Simulation summary

With PBE, we obtain for hexagonal TiS (titanium monosulphide) [P6$_3$/mmc] (+1.5% isotropic strain within the (0001) plane) (remark: without LO-TO splitting) a highest phonon wavenumber at q = 0 (without LO–TO splitting) of 339 cm^-1.

Calculations on delta-titanium(II) hydride [Fm$\bar{3}$m] with PET-OMat-S (machine-learned potential) (remark: without LO-TO splitting) yield a highest phonon wavenumber at q = 0 (without LO–TO splitting) of 1272 cm^-1.

Calculations on trigonal Hg$_2$MgTe$_3$ [P3m1] with MACE-MPA-0 (machine-learned potential) (remark: without LO-TO splitting) yield a highest phonon wavenumber at q = 0 (without LO–TO splitting) of 235 cm^-1.

Calculations on monoclinic HfSnO$_4$ [Cm] with PBEsol (remark: without LO-TO splitting) yield a highest phonon wavenumber at q = 0 (without LO–TO splitting) of 854 cm^-1.

Calculations on dolomite CaMgC$_2$O$_6$ with PBEsol (remark: without LO-TO splitting) yield a highest phonon wavenumber at q = 0 (without LO–TO splitting) of 1441 cm^-1. Experiment gives it a highest zone-centre phonon of 1441 cm⁻¹ (295 K, Raman).

Calculations on trigonal ordered CdS$_{0.5}$Se$_{0.5}$ [P3m1] with LDA (remark: without LO-TO splitting) yield a highest phonon wavenumber at q = 0 (without LO–TO splitting) of 270 cm^-1.

Calculations on rhombohedral InBPSb [R3m] (at 6 GPa) with MACE-MPA-0 (machine-learned potential) (remark: without LO-TO splitting) yield a highest phonon wavenumber at q = 0 (without LO–TO splitting) of 593 cm^-1.

Calculations on wurtzite indium monophosphide (+1% isotropic strain within the (0001) plane) with PBE+D3(BJ) (remark: without LO-TO splitting) yield a highest phonon wavenumber at q = 0 (without LO–TO splitting) of 323 cm^-1. When unstrained InP (zinc blende, F-43m) is measured, the highest zone-centre phonon is 305 cm⁻¹ (single crystal, 300 K, Raman scattering).

With r²SCAN+rVV10, we obtain for monoclinic HfPtS$_2$Se$_2$ [P2/m] (remark: without LO-TO splitting) a highest phonon wavenumber at q = 0 (without LO–TO splitting) of 328 cm^-1.

With PBEsol, we obtain for orthorhombic LiSi$_2$N$_3$ [Cmc2$_1$] (remark: without LO-TO splitting) a highest phonon wavenumber at q = 0 (without LO–TO splitting) of 1060 cm^-1.

With PW91, we obtain for trigonal Y$_2$InN$_3$ [P$\bar{3}$m1] (remark: without LO-TO splitting) a highest phonon wavenumber at q = 0 (without LO–TO splitting) of 547 cm^-1.

Calculations on anatase-type tin(IV) oxide with rigid-ion Morse (force field) (remark: without LO-TO splitting) yield a highest phonon wavenumber at q = 0 (without LO–TO splitting) of 773 cm^-1. When SnO2 (rutile, P42/mnm) is measured, the highest zone-centre phonon is 782 cm⁻¹ (single crystal, B2g).

With PBE, we obtain for B2 CoTi [Pm-3m] (remark: doubtful; without LO-TO splitting) a highest phonon wavenumber at q = 0 (without LO–TO splitting) of 216 cm^-1.

With vdW-DF-cx, we obtain for tetragonal ZrPCl [P$\bar{4}$m2] (remark: without LO-TO splitting) a highest phonon wavenumber at q = 0 (without LO–TO splitting) of 334 cm^-1.

With PET-OMat-S (machine-learned potential), we obtain for orthorhombic HfSi$_3$O$_8$ [Cmmm] (remark: without LO-TO splitting) a highest phonon wavenumber at q = 0 (without LO–TO splitting) of 890 cm^-1.

With PBE, we obtain for rhombohedral ordered In$_{0.6}$Ga$_{0.4}$N [R3m] (remark: without LO-TO splitting) a highest phonon wavenumber at q = 0 (without LO–TO splitting) of 658 cm^-1.